Computed values

CsHfF5 (Pnma, No. 62) / r2SCAN meta-GGA / r2SCAN electronic dielectric constant: 2.10
MnRuO4 (I41md, No. 109) / HSE06 hybrid DFT / calculated min. direct gap: 1.41 eV / density: 6.23 g cm⁻³
CoTi3S6 (R-3, No. 148) / r2SCAN meta-GGA / density: 3.82 g cm⁻³ / decomposition energy ΔEd (compound minus competing phases): -5 meV atom⁻¹ / cohesive energy Ec: 5.06 eV/atom / DOS at EF: 0.39 per eV per atom
zinc-blende CaTe / r2SCAN+rVV10 / mean atomic volume: 44 Å^3/atom [measured: CaTe (Fm-3m): volume 31.93 Å³/atom (diffraction)]
Li2Pt (P6/mmm) / DFT (PBE) / net magnetization: 0.0 μB per atom
MoTeS (P21/m, No. 11) / r2SCAN+D4 / E_f: -0.6 eV/atom
KAgZnF6 (R-3m, No. 166) / r2SCAN meta-GGA / E_f: -2.1 eV/atom
Y6Co6Ni16Zn (Fm-3m, No. 225) / r2SCAN meta-GGA / mean atomic volume: 14 Å^3/atom